Ca2MgO6Ru (C2/m, #12) was studied in DFT-r2SCAN, where its saturation magnetization equals 0.20 T and its spin polarization at EF equals 100 %.
Within r²SCAN+U, Ba3Ti20O40 (C2/m) is found to have a saturation magnetization of 0.030 T.
Within DFT-r2SCAN, FeRhV6 (Cmmm, #65) is found to have a saturation magnetization of 0.089 T and a spin polarization at EF of 13 %.
Within r²SCAN+rVV10, CeIS (Pbca, #61) is found to have a saturation magnetization of 0.13 T.
Within DFT-r2SCAN, As2CaCuMn (I-4m2, #119) is found to have a saturation magnetization of 0.49 T and a spin polarization at EF of 100 %.
Within DFT-r2SCAN, Li2O6PaW (P-1, #2) is found to have a saturation magnetization of 0.099 T and a spin polarization at EF of 100 %.
Within r²SCAN+U, Eu3MnO6 (R-3, #148) is found to have a saturation magnetization of 1.56 T and a spin polarization at EF of 100 %.
Within r²SCAN+U, Li2NiO12P4 (Cc, #9) is found to have a saturation magnetization of 0.096 T.
NiO8P2Sr2 (P2_1/c, #14) was studied in r²SCAN+U, where its saturation magnetization equals 0.045 T.
Within DFT-r2SCAN, B6Fe21W2 (Fm-3m, #225) is found to have a saturation magnetization of 1.78 T and a spin polarization at EF of -2 %.
Sc4Mg3Ga (P4/mmm) was studied in DFT-r2SCAN, where its saturation magnetization equals 0.053 T and its spin polarization at EF equals 11 %.
Within DFT-r2SCAN, FeNi4Rh (P6/mmm, #191) is found to have a saturation magnetization of 1.16 T and a spin polarization at EF of -69 %.
Within DFT-r2SCAN, AuMn3Pt4 (Pmmm, #47) is found to have a saturation magnetization of 0.44 T and a spin polarization at EF of 27 %.
Rb3Pt2O6 (R-3) was studied in DFT-r2SCAN, where its saturation magnetization equals 0.058 T and its spin polarization at EF equals -83 %.
Within r²SCAN+U, NiO3Ti (P1, #1) is found to have a saturation magnetization of 0.35 T. Experiment gives NiO3Ti (R-3) a saturation moment per atom of 0.446 μB (in a saturating field, 1.5 K, pulsed-field magnetisation).
F6KPu2 (I4/mmm, #139) was studied in r²SCAN+U, where its saturation magnetization equals 0.84 T and its spin polarization at EF equals 100 %.